GdScO$_{2}$ (space group R$\bar{3}$m), under 4 GPa pressure / SCAN+rVV10 / net spin moment 1.75 μ_B/atom
NaZnSO$_{4}$F (space group C2/c) / DFT (PBEsol) (remark: without LO-TO splitting) / highest phonon wavenumber at q = 0 (without LO–TO splitting) 1117 cm-1
SrZrAu$_{2}$Zn$_{2}$ (space group P$\bar{3}$m1) / PET-OMAD-S (machine-learned potential) / volume 20.9 Å³/atom
Co2PtNiAlSi (space group I212121) / r2SCAN meta-GGA / bulk modulus B$_{0}$ 178 GPa
zinc-blende CdTe, uniaxially strained by +3% along [110] / HSE06 hybrid DFT / calculated lowest direct band-gap energy E$_{dir}$ 1.410 eV [experiment: unstrained CdTe (F-43m): band gap 1.45 eV (298 K)]
La$_{4}$NiPt$_{3}$Si$_{4}$ (space group C2) / r2SCAN meta-GGA / density of states within about 0.4 eV of the Fermi energy 0.637 states/eV per atom / maximum zone-centre vibrational frequency of the computational cell 324.6 cm-1 / mixing enthalpy with respect to I41md LaNiSi and I41md LaPtSi -0.135 meV atom⁻¹
Ga5AlAs6 (space group P31m) / DFT-LDA / calculated lowest direct band-gap energy E$_{dir}$ 0.488 eV
AgC2N3 (space group Cmcm) / rev-vdW-DF2 / volume 14.1 Å³/atom [experiment: AgC2N3 (Pnma): volume 14.53 Å³/atom (diffraction)]
ordered InP$_{0.6}$As$_{0.4}$ (space group Imm2) / PET-MAD-S 1.6+D3(BJ) (machine-learned potential) / Hill shear modulus 27.59 GPa / E$_{Hill}$ 72.21 GPa / ν$_{H}$ 0.309 / Vickers hardness (empirical model) 4.166 GPa / polycrystalline longitudinal sound velocity 4.402 km s⁻¹ / polycrystalline shear wave velocity 2.316 km s⁻¹
Hf3ZnAl3Si2 (space group P-62m) / DFT (PBEsol) / bulk modulus B$_{0}$ 134 GPa
Bi$_{3}$GaO (space group Pm$\bar{3}$m) / MACE-MPA-0 (machine-learned potential) (remark: doubtful: the cell is unstable against strain in DFT) / Hill shear modulus 10.10 GPa / E$_{Hill}$ 28.95 GPa / C11 105.3 GPa / C12 56.12 GPa / C44 5.01 GPa / ν$_{H}$ 0.433
Ge$_{3}$Si$_{2}$C (space group P3m1), (10$\bar{1}$0)-plane biaxial strain: +1%, cell clamped out of plane / SevenNet-0 (machine-learned potential) / lowest ω$_{opt}$(Γ) (< 0 if imaginary) 69.82 cm-1
SbSI (space group C2/m) / DSH / calculated electronic band gap 2.13 eV [experiment: SbSI (phase not stated): optical gap 1.79 eV (indirect forbidden gap, powdered single crystals, Kubelka-Munk fit, diffuse reflectance)]
AgCuZnSiSe$_{4}$ (space group I$\bar{4}$), (100) plane strained biaxially by +1% / PET-MAD-S 1.6 (machine-learned potential) / volume 22.8 Å³/atom
B19 TiPt (space group Pmma), shear strain of +3.38% between the [100] and [010] directions / HSE06 hybrid DFT / lowest ω$_{opt}$(Γ) (< 0 if imaginary) 74.79 cm-1
Si$_{5}$C (space group Cm) / r2SCAN meta-GGA / density of states within about 0.4 eV of the Fermi energy 0.087 states/eV per atom
Ti$_{2}$Mo$_{2}$S$_{5}$Te$_{3}$ (space group P3m1) / r²SCAN+D3(BJ)-ATM / density of states within about 0.4 eV of the Fermi energy 0.398 states/eV per atom
VIr (space group I4$_{1}$/amd) / r2SCAN meta-GGA / volume 13.7 Å³/atom [experiment: VIr (P4/mmm): volume 13.79 Å³/atom (diffraction)]
ordered GaAs$_{0.25}$P$_{0.75}$ (space group I$\bar{4}$2m) / HSE06 hybrid DFT / volume 21.0 Å³/atom
Ti$_{3}$ZnN (space group Pm$\bar{3}$m) / MS1 / density of states within about 0.2 eV of the Fermi energy 0.654 states/eV per atom
Cu2Sb-type MnAlGe (space group P4/nmm), -2% uniaxial strain along [001] / AM05 / net spin moment 0.68 μ_B/atom [experiment: unstrained MnAlGe (Cu2Sb type, P4/nmm): saturation moment per atom 0.567 μB (spontaneous moment)]
MgAgScTe$_{3}$ (space group Cm) / DFT (PBEsol) (remark: doubtful) / orientationally averaged effective hole mass (harmonic average) 0.928 m_e
YScZn$_{2}$Ga$_{2}$ (space group P$\bar{3}$m1) / DFT (PBEsol) / heat of formation -0.60 eV/atom
TiRh5 (space group Cmmm), +2% uniaxial strain along [001], other dimensions held / r2SCAN meta-GGA (remark: without LO-TO splitting) / highest phonon wavenumber at q = 0 (without LO–TO splitting) 249 cm-1
BaNi$_{2}$As$_{2}$ (space group C2/m) / DFT (PBEsol) / heat of formation -0.70 eV/atom
β-V2O5 (space group P21/m), +2.4% uniaxial strain along [100] / HSE06+D3(BJ) / volume 11.3 Å³/atom [experiment: unstrained V2O5 (Pmmn): volume 12.80 Å³/atom (292 K, diffraction)]
ScNiSn (space group F$\bar{4}$3m) / r2SCAN meta-GGA / C44 38.94 GPa / ν$_{H}$ 0.302 / polycrystalline longitudinal sound velocity 5.109 km s⁻¹ / polycrystalline shear wave velocity 2.723 km s⁻¹ / elastic Debye temperature θ$_{D}$ 337.8 K
Mg2Zn3Se4Te (space group Imm2) / DFT-LDA / heat of formation -0.80 eV/atom
Li2B (space group R-3m), on the lattice of Mg2B / OFR2 (remark: doubtful: the cell isn't fully relaxed) / calculated electronic band gap 0.00 eV
L12 TiPd$_{3}$ (space group Pm$\bar{3}$m), (111) plane strained biaxially by +1.5% / HISS / calculated electronic band gap 0.00 eV
ThSi2-type YSi2 (space group I41/amd), -1.5% uniaxial strain along [100] / PET-OMat-S (machine-learned potential) / volume 19.2 Å³/atom [experiment: unstrained YSi2 (P6/mmm): volume 17.53 Å³/atom (diffraction)]
Al$_{4}$BAs$_{3}$Sb$_{2}$ (space group R3m) / r2SCAN meta-GGA / lowest ω$_{opt}$(Γ) (< 0 if imaginary) 43.70 cm-1